[r²SCAN+U] orthorhombic MnGaSbO₅ [Pbam, No. 55]: maximum local magnetic moment = 2.56 μB, saturation magnetic polarisation Js = 0.00 T, magnetic energy difference ΔE = E_other − EFM (lowest-energy other order) = -6 meV per magnetic atom
[r²SCAN+rVV10] orthorhombic NaCuSe₂ [Pnnm, No. 58]: net spin moment = 0.00 μB/atom
[DFT-r2SCAN] cubic Gd₃In₅O₁₂ [Ia3̄d, No. 230]: volume = 14.0 Å^3/atom
[strained cells' stresses (r²SCAN+rVV10)] monoclinic BiRuTe [P2₁/c, No. 14]: P-wave modulus M as provided to AMSET = 207 GPa
[DFT-r2SCAN] SrS [Pm-3m], (110) surface: γ_surf = 0.63 J/m²
[DFT-r2SCAN] tetragonal Y₂MgGa₂ [P4/mbm, No. 127], (201)-oriented surface: electron work function = 3.75 eV
[G0W0 from r²SCAN] rhombohedral NdBiAl₂O₆ [R3, No. 146], gap: G0W0 (remark: 4f levels left out): theoretical lowest direct QP bandgap (G0W0, before subtracting the exciton binding energy) = 4.88 eV
[DFT-HSE06] monoclinic Bi₂(SO₄)₃ [C2/c, No. 15]: theoretical band-gap energy = 6.00 eV
[DFT-r2SCAN] rhombohedral TlAg₆F₁₂ [R3̄, No. 148]: volume = 15.1 Å^3/atom
[DFT-r2SCAN] tetragonal Mn₂Fe₃Ge [I4₁/amd, No. 141]: net spin moment = 2.40 μB/atom
[r²SCAN+rVV10] HgCl2 [Pnma], (310) surface: γ_surf = 0.18 J/m²
[DFT-r2SCAN] hexagonal Pd₆Cu₇ [P6₃/mmc, No. 194]: shear modulus = 56 GPa, modulus of elasticity = 151 GPa
[r²SCAN+rVV10, from the Fermi surface] Pd3Pb2S2 [R-3m]: average unscreened plasma frequency = 1.87 eV
[phonons alone in r²SCAN, at 300 K] Sr2Zn3 [Cmcm]: electron mean free path λ at 300 K (r2SCAN, with any SOC correction) = 4.9 nm, intrinsic (phonon-limited) resistivity ρe-ph at T = 300 K (r²SCAN plus SOC correction, if any) = 36.65 μΩ-cm
[r²SCANh] hexagonal delafossite CuScO₂: ion-clamped dielectric constant = 4.99, min ω_opt(Γ) = 52 1/cm, highest Γ-point phonon frequency including LO–TO splitting = 763 1/cm
[PBEsol, with the gap widened to HSE06's] hexagonal KZnP [P6₃/mmc, No. 194]: high-frequency dielectric constant with the band gap corrected to the HSE06 value = 7.5, static dielectric constant ε0 with a scissor correction to the HSE06 gap = 11.7
[DFT-r2SCAN] orthorhombic Zr₃Ga₅ [Cmcm, No. 63], (001)-oriented surface: γ_surf = 1.71 J/m²
[DFT-r2SCAN] orthorhombic Sr₃Cu₂Si₃ [Cmcm, No. 63]: net spin moment = 0.00 μB/atom
[DFT-r2SCAN] tetragonal NbAs [I4₁md, No. 109]: formation energy = -0.79 eV atom⁻¹
[DFT-r2SCAN] MAX-phase Ti₂GaC: net spin moment = 0.00 μB/atom
[DEVSIM, from AMSET on HSE06's bands] rhombohedral Dy₂GeCl₂ [R3̄m, No. 166] (remark: with a gap too narrow to bar tunnelling): NMOS drive current = 552 μA/μm
[DFT-HSE06] tetragonal CdGa₂SnAs₄ [I4̄2m, No. 121]: theoretical minimum direct band gap = 0.63 eV
[DFT-r2SCAN] monoclinic FeCr₂Se₄ [C2/m, No. 12]: volume = 19.4 Å^3/atom
[DFT-r2SCAN] orthorhombic ScGe₂ [Cmcm, No. 63], (021)-oriented surface: γ_surf = 1.14 J/m²
[r²SCAN+U] monoclinic ScMoO₂ [C2/c, No. 15]: formation energy = -2.59 eV atom⁻¹
[r²SCAN+rVV10] monoclinic SbAs₃Te₆ [Cm, No. 8], (401̄)-oriented surface: γ_surf = 0.28 J/m²
[r²SCAN+U] orthorhombic Mg₁₁Mn₂O₁₃ [Immm, No. 71]: volume = 9.6 Å^3/atom
[DFT-r2SCAN] T2-MgAl₂C₂ [P3̄m1, No. 164]: volume = 11.4 Å^3/atom [experiment: volume 11.49 Å³/atom (298 K, diffraction)]
[DFT-r2SCAN] monoclinic NaZn(SO₄)F [C2/c, No. 15]: bulk modulus = 71 GPa
[r²SCAN, from the Fermi surface] RuB4 [Pmmn]: average unscreened plasma frequency = 2.53 eV
[r²SCAN+U, with HSE06's ε∞] tetragonal Y₂W₂O₇ [I4₁/a, No. 88]: highest Γ-point phonon frequency including LO–TO splitting = 763 1/cm, largest principal refractive index = 2.46
[DFT-r2SCAN] tetragonal Ho₅BeS₄ [I4/m, No. 87]: formation energy = -1.83 eV atom⁻¹